TPSSh gives PbK2Se2O8 (space group R-3m) a calculated band gap of 4.79 eV. WC gives ZnAu2MgBa (space group I-4m2) a calculated band gap of 0.00 eV. HSE06 hybrid DFT predicts that RbAgS (space group P-6m2) has a calculated band gap of 1.27 eV. PBE0+SOC gives ordered InP0.4As0.6 (space group R3m) a calculated band gap of 1.15 eV. Experiment gives InP0.4As0.6 (alloy, F-43m) a band gap of 0.79 eV (film, 77 K, photoluminescence). DFT (PBEsol) predicts that ordered Hf0.5Ti1.5N (space group Imma) has a calculated band gap of 0.00 eV. RS-DDH+SOC gives SnCuLiMgS4 (space group I-4) (+3% biaxial strain in the (001) plane, other dimensions held) a calculated band gap of 2.31 eV. HISS predicts that NbZrHfN3 (space group P6_3mc) has a calculated band gap of 0.00 eV. HSE06 hybrid DFT gives B19 RhMo (+1.5% shear strain between [100] and [001]) a calculated band gap of 0.00 eV. As measured, unstrained RhMo (phase not stated) has a band gap of 0 eV (a metal, no gap). DFT-LDA gives ordered Ge0.2Si0.8C (space group R3m) (on the lattice of SnSi4C5) a calculated band gap of 1.35 eV. HSE06 hybrid DFT predicts that ZrZnCu2Se4 (space group I-42m) (+4.5% shear strain between [001] and [100]) has a calculated band gap of 1.78 eV. r2SCAN+D3(BJ) predicts that ScZrY2P2 (space group Immm) (+0.8% biaxial strain in the (001) plane) has a calculated band gap of 0.00 eV. DD-r2SCANH gives BiSnO2Cl (space group I4mm) a calculated band gap of 2.79 eV. r2SCAN meta-GGA gives Cd2MgSeTe2 (space group Cm) (at 2 GPa) a calculated band gap of 1.67 eV. HSE06 hybrid DFT gives In3SbP2As2 (space group Amm2) a calculated band gap of 0.00 eV. vdW-DF predicts that Hf2N2Se (space group P6_3/mmc) has a calculated band gap of 0.68 eV. vdW-DF3-opt2 predicts that Ga2InSc6S3 (space group C2/m) has a calculated band gap of 0.00 eV.